crystal & symmetry & case & functional & volume [Å³ per atom] & expt. \\
\hline
Cu3Au-type Sc$_{3}$In & - & - & r²SCAN & 23 & Sc3In (P63/mmc): volume = 23.13 Å³/atom (diffraction) \\
InAl$_{2}$P$_{2}$As & I$\bar{4}$m2, no. 119 & (001)-plane biaxial strain: +3% & PBEsol+D3 & 23 & - \\
body-centered tetragonal In & - & (001)-plane biaxial strain: +1.5% & PBEsol & 26 & unstrained In (I4/mmm): volume = 26.14 Å³/atom (diffraction) \\
ordered Mg$_{0.5}$Hg$_{0.5}$S & P$\bar{4}$m2, no. 115 & (001)-plane biaxial strain: -2% & PBE+D3 & 24 & - \\
CdS & P6$_{3}$mc, no. 186 & - & PET-OMAD-S (machine-learned potential) & 25 & CdS (F-43m): volume = 24.81 Å³/atom (diffraction) \\
C15 HfZn$_{2}$ & Fd$\bar{3}$m, no. 227 & - & RPBE & 17 & volume = 16.34 Å³/atom (diffraction) \\
anatase TiO$_{2}$ & I4$_{1}$/amd, no. 141 & - & r²SCAN & 11 & volume = 12.01 Å³/atom (diffraction) \\
zinc-blende GaAs & F$\bar{4}$3m, no. 216 & under an applied pressure of 1.5 GPa & r²SCAN & 22 & GaAs (F-43m) at ambient pressure: volume = 22.59 Å³/atom (diffraction) \\
TaRuN & P4/nmm, no. 129 & - & PET-OMAD-S (machine-learned potential) & 12 & - \\
rutile ZnF$_{2}$ & - & under an applied pressure of 12 GPa & PBEsol & 11 & ZnF2 (P42/mnm) at ambient pressure: volume = 11.56 Å³/atom (diffraction) \\
K3As & P63/mmc & - & PBEsol & 37 & volume = 36.99 Å³/atom (diffraction) \\
ScAuGe & P6$_{3}$mc, no. 186 & under an applied pressure of 5 GPa & WC & 18 & ScAuGe (P63mc) at ambient pressure: volume = 18.34 Å³/atom (diffraction) \\
normal spinel MgAl$_{2}$O$_{4}$ & - & - & PET-MAD-S 1.6 (machine-learned potential) & 9 & volume = 9.45 Å³/atom (diffraction) \\
calcite CaCO$_{3}$ & R$\bar{3}$c, no. 167 & - & PET-OMAD-S (machine-learned potential) & 12 & volume = 12.20 Å³/atom (diffraction) \\
rhombohedral GeTe & - & under an applied pressure of 1.5 GPa & PET-OMAD-S (machine-learned potential) & 25 & GeTe (Fm-3m) at ambient pressure: volume = 26.81 Å³/atom (diffraction) \\
tetragonal LaC2 & I4/mmm & - & PBEsol & 16 & volume = 16.95 Å³/atom (diffraction) \\